trigonal SrAl₂Ge₂O₈ in #147 | r2SCAN | mean atomic volume: 14.6 Å³/atom
orthorhombic Cd₃Se₂Te in #44 | PBEsol | mean atomic volume: 30.0 Å³/atom
orthorhombic TiTaNbMo₅ in #71 | r2SCAN | mean atomic volume: 16.2 Å³/atom
trigonal Li₂MgNi₃H₉ in #164 | SevenNet-0 (machine-learned potential) | mean atomic volume: 7.3 Å³/atom
tetragonal Sc₄Hf₄Bi₃As in #107 | r2SCAN | mean atomic volume: 23.0 Å³/atom
PbHfO3 in P21/m | PET-MAD-S 1.6 (machine-learned potential) | mean atomic volume: 15.0 Å³/atom; vs experiment: PbHfO3 (Pbam): volume 13.97 Å³/atom (diffraction)
tetragonal Ca₂AuGa in #123 | PBEsol | mean atomic volume: 23.2 Å³/atom
monoclinic Bi₂Te₂O in #12 | rev-vdW-DF2 | mean atomic volume: 27.6 Å³/atom
triclinic ordered BaSn₀.₂₅Ge₀.₇₅O₃ in #1 | r2SCAN | mean atomic volume: 17.4 Å³/atom
NdCoSb2 in P4/nmm | PBEsol+U | mean atomic volume: 22.5 Å³/atom
orthorhombic TaTi₃Nb₁₀Pd₂ in #47 | r2SCAN | mean atomic volume: 17.2 Å³/atom
Sc3CoIn2 in P4/mmm | r2SCAN (remark: doubtful) | mean atomic volume: 20.3 Å³/atom
orthorhombic ordered In₀.₇₅Ga₀.₂₅Sb in #38 | optPBE-vdW | mean atomic volume: 37.3 Å³/atom
tetragonal Mn₄FePtNi₄ in #83 | PET-OMat-S (machine-learned potential) | mean atomic volume: 12.7 Å³/atom
orthorhombic CeIrGa₃ in #42 | PBEsol | mean atomic volume: 18.6 Å³/atom
Cd2HgSeTe2 in Cmc21 | PBEsol | mean atomic volume: 32.2 Å³/atom